First-principles data

Formula & Space group & System & expt. & Method & Remark & Result \\
\hline
gallium sesquitelluride & I4$_{1}$md & - & Ga2Te3 (defect zincblende, F-43m): band gap = 1.35 eV & M08-SO & - & calculated widest gap near the Fermi level 3.489 eV; calculated gap between filled and empty levels 3.489 eV \\
Li$_{2}$PbGeCl$_{6}$ & R3 & - & - & r2SCANh & - & calculated widest gap near the Fermi level 4.788 eV; calculated gap between filled and empty levels 4.788 eV \\
gadolinium sulfofluoride & P4/nmm & Vac$_{S}^{0}$, 24 atoms per supercell & undoped GdSF (P4/nmm): band gap = 2.53 eV (optical absorption edge) & GGA-PBEsol & - & calculated widest gap near the Fermi level 1.347 eV; calculated gap between filled and empty levels 0.000 eV \\
Tl$_{2}$SiSe$_{3}$ & P$\bar{1}$ & - & Tl2SiSe3 (phase not stated): band gap = 2.1 eV & HISS & - & calculated widest gap near the Fermi level 2.415 eV; calculated gap between filled and empty levels 2.415 eV \\
cubic trisilicon tetranitride & - & Pd$_{Si}$ (6-fold site), 16.7% Pd substitution & undoped Si3N4 (cubic spinel, Fd-3m): band gap = 4.8 eV (powder, soft X-ray absorption and emission spectroscopy) & r2SCAN+SOC & - & calculated widest gap near the Fermi level 1.662 eV; calculated gap between filled and empty levels 1.662 eV \\
KBi2NbO6 & C2/c & - & - & HSE & - & calculated widest gap near the Fermi level 3.448 eV; calculated gap between filled and empty levels 3.448 eV \\
Mg$_{2}$CdTeO$_{6}$ & R3 & Vac$_{Mg}^{0}$ (site 2 of 2), 40 atoms per supercell & - & CAM-B3LYP & - & calculated widest gap near the Fermi level 3.854 eV; calculated gap between filled and empty levels 2.636 eV; net spin moment of the cell 2 μB; largest spin moment on one atom 0.498 μB \\
SrTa$_{2}$V$_{2}$O$_{11}$ & Cm & Zr$_{V}$ (site 2 of 2), 1 out of 4 & - & HSE & - & calculated widest gap near the Fermi level 2.684 eV; calculated gap between filled and empty levels 2.684 eV; net spin moment of the cell 1 μB; largest spin moment on one atom 0.815 μB \\
Na$_{2}$MoF$_{6}$ & P$\bar{3}$1m & - & - & GGA-PBEsol & - & calculated widest gap near the Fermi level 4.117 eV; calculated gap between filled and empty levels 0.000 eV \\
β-gallium monosulfide & - & Ge$_{S}$, 1 out of 16 & undoped GaS (P63/mmc): band gap = 2.5 eV & r2SCAN+D3(BJ)-ATM & - & calculated widest gap near the Fermi level 0.559 eV; calculated gap between filled and empty levels 0.315 eV \\
Li3IrO4 & P-1 & - & - & HSE & - & calculated widest gap near the Fermi level 2.138 eV; calculated gap between filled and empty levels 2.138 eV; largest spin moment on one atom 0.980 μB \\
Sr$_{3}$CuPtO$_{6}$ & C2/c & Cr$_{Pt}$, 1 out of 4 & - & HSE & not the ground state; doubtful & calculated widest gap near the Fermi level 2.304 eV \\
MgCd$_{2}$Zn$_{3}$Te$_{6}$ & Pmm2 & Vac$_{Zn}^{0}$ (site 2 of 3), 24 atoms per supercell & - & r²SCAN & doubtful & calculated widest gap near the Fermi level 1.526 eV \\
PbBrI & R$\bar{3}$m & Cl$_{I}$, 1 out of 8 & - & DD-PBE0 & - & calculated widest gap near the Fermi level 3.327 eV; calculated gap between filled and empty levels 3.327 eV \\
Mg$_{3}$WN$_{4}$ & Pmn2$_{1}$ & vanadium at the tungsten position, 1 out of 4 & - & HSE & - & calculated widest gap near the Fermi level 3.370 eV; calculated gap between filled and empty levels 0.813 eV; net spin moment of the cell 1 μB; largest spin moment on one atom 0.261 μB \\
Na$_{2}$Mn$_{3}$Cl$_{8}$ & R$\bar{3}$m & I$_{Cl}$ (3-fold site), 1 out of 16 & - & TASK & - & calculated widest gap near the Fermi level 4.078 eV; calculated gap between filled and empty levels 4.078 eV \\